| formula | symmetry | system | experiment | method | remark | result |
|---|---|---|---|---|---|---|
| Al4PAs3 | Amm2, #38 | in the unit cell of Ga4PAs3 | - | DFT-PBE | - | mean electron mass 0.31 electron masses |
| Mn2PBr | R3m | - | - | DFT (LDA) | - | mean Fermi velocity 2.235 10⁵ m/s; largest spin moment on one atom 3.679 μB |
| TaNb2PO10 | Pm, #6 | - | - | TPSS | - | hole mass (harmonic mean over directions) 1.910 m_e |
| Mo2ReS5Se | - | sheet, uniaxial strain εxx = +2%, x ∥ shortest lattice vector | - | DFT-PBEsol | doubtful | work function 4.34 eV |
| gallium tantalate (GaTaO4) | Cmc21, #36 | (010) biaxial strain, ε = +1% | - | DFT-PBE | doubtful | hole mass (harmonic mean over directions) 1.488 m_e |
| spinel Y2CdS4 | - | +1% biaxial strain in (001), no Poisson relaxation | - | DFT (LDA) | - | hole mass (harmonic mean over directions) 0.464 m_e; energy relative to the unstrained cell 2.397 meV/atom; mean in-plane stress, positive in tension 1.579 GPa |
| ZrTiS3Se | P3m1, #156 | - | - | rev-vdW-DF2 | - | energy of formation -1.51 eV per atom |
| Ti2Cl3I3 | Amm2 | +0.5% uniaxial strain along [100] | - | optB88-vdW | doubtful | density of states within about 0.2 eV of the Fermi level 0.531 states/eV per atom |
| beta-gallium(II) sulfide | - | (0001) biaxial strain, ε = -0.75% | unstrained GaS (P63/mmc): smallest direct gap 3.05 eV | GW (G₀W₀@PBE) | - | computed smallest direct gap 2.972 eV |
| Fe8PtNi3 | P-3m1 | +1.5% uniaxial strain along [0001] | - | MACE-MPA-0 (machine-learned potential) | - | volume 12.4 Å³ per atom |
| Ag2LaPS4 | C2/m, #12 | - | - | DFT-PBEsol | - | energy of formation -0.62 eV per atom |
| hcp scandium | - | - | volume 25.00 Å³/atom (diffraction) | SCAN | - | volume 24.9 Å³ per atom |
| Sc4C2Ge | R3m, #160 | - | - | optB86b-vdW | - | density of states within about 0.2 eV of the Fermi level 0.499 states/eV per atom |
| InGaAlP3 | Cm, #8 | - | - | DFT-PBE | - | longitudinal speed of sound in a polycrystal 5.861 km/s; transverse speed of sound in a polycrystal 3.354 km/s; elastic Debye temperature 392.7 K |
| Be3MnCoZn3 | P-4m2, #115 | applied [110]–[001] shear of +1.5% | - | DFT (LDA) | - | mean distance to the nearest neighbour 2.369 Å; shortest distance from Be to its first shell of neighbours 2.332 Å; longest distance from Be to its first shell of neighbours 2.512 Å |
| InGa3O6 | Cm | +0.5% biaxial strain in the (010) plane | - | PET-OMat-S (machine-learned potential) | - | volume 12.4 Å³ per atom |
| HfZr2TiN2 | Amm2, #38 | - | - | DFT-PBEsol | - | lattice constant a 3.197 Å; lattice constant b 7.618 Å; lattice constant c 7.215 Å; density 8.255 g/cm³; mean distance to the nearest neighbour 2.165 Å |
| Ga3AlN4 | Amm2, #38 | -1% strain applied along the [010] axis | - | GFN1-xTB (tight binding) | - | volume 12.7 Å³ per atom |
| dimanganese antimonide (Mn2Sb) | P4/nmm, #129 | AFM, alternating (100) planes | - | WC | doubtful: it includes the strain energy of another functional's geometry | energy relative to the ferromagnetic start -62.87 meV per Mn atom |
| TiWRh2 | P4/mmm, #123 | - | - | DFT-PBEsol | - | density 12.58 g/cm³; mean distance to the nearest neighbour 2.709 Å; lattice constant a 2.780 Å; lattice constant c 7.472 Å; mean distance from the Rh site to its 13 nearest neighbours 2.810 Å |
| Mo2S2SeTe | P3m1, #156 | -1% strain applied along the [11-20] axis | - | PET-MAD-S 1.6+D3(BJ) (machine-learned potential) | - | volume 20.0 Å³ per atom |
| InGaSe2 | - | sheet, in the unit cell of InGaS2 | - | DFT-PBE | - | computed band gap 1.66 eV |
| silver indium oxide (AgInO2) | R-3m, #166 | - | volume 14.63 Å³/atom (diffraction) | MACE-MPA-0 (machine-learned potential) | - | volume 13.9 Å³ per atom |
| TaNbMoP3 | R3, #146 | (10-10) biaxial strain, ε = -0.8% | - | DFT-PBEsol | - | volume 14.9 Å³ per atom |